We ran r²SCANh on tetragonal GaInCu2S4 (No. 121) and found that its optical permittivity ε_opt is 6.82, its lowest zone-centre optical mode frequency is 75 cm⁻¹ and its top of the phonon spectrum at Γ with the LO–TO correction applied is 373 cm⁻¹.
When orthorhombic Ni3K2Se4 (No. 70) is calculated with r²SCAN+rVV10, the K_0 is 31 GPa.
When MgZn3O4 (Cm) is calculated with DFT-HSE06, the optical birefringence at a wavelength of 248 nm based on the HSE06 electronic structure is 0.022 and the refractive index n at 248 nm from the HSE06 band structure is 1.90.
When hexagonal Zn5La (No. 191) is calculated with DFT-r2SCAN, the G-modulus is 40 GPa and the E is 102 GPa.
We ran Meep, on r²SCAN on orthorhombic AuPd2Hf2 (No. 63) and found that its WGP extinction ratio at 365 nm is 29.8 dB and its 365 nm transmittance as a wire-grid polarizer is 65 %.
When LiFeGe2O6 (C2/c) is calculated with r²SCAN+U, the crystallographic density D_x is 4.63 g/cm3 and the ΔE vs. competing phases is 13 meV/atom.
We ran DFT-r2SCAN on tetragonal Sn2RuMg (No. 136) and found that its formation energy per atom is -0.21 eV atom⁻¹.
We ran Boltzmann equation in r²SCAN, with Hg's mass set to 112.4 on orthorhombic Hg2MgSe3 (No. 44) (temperature: 300, grain: 20, mass of: Hg, mass: 112.4) and found that its average phonon linewidth-to-frequency ratio at room temperature from the r2SCAN Boltzmann transport equation with the mass of one element modified is 8.66 %.
When tetragonal Ti2Si (No. 140) is calculated with DFT-PBEsol, the K_0 is 149 GPa.
We ran optB88-vdW on trigonal GeSe2 (No. 164) and found that its magnetic moment is 0.00 Bohr magnetons per atom.
When L10 AgSbTe2 is calculated with r²SCAN+rVV10, the average volume per atom is 27.7 A^3/atom. As measured, it has a volume of 27.91 Å³/atom (293 K, diffraction).
When orthorhombic InScN2 (No. 33) is calculated with DFT-r2SCAN, the G-modulus is 48 GPa and the E is 129 GPa.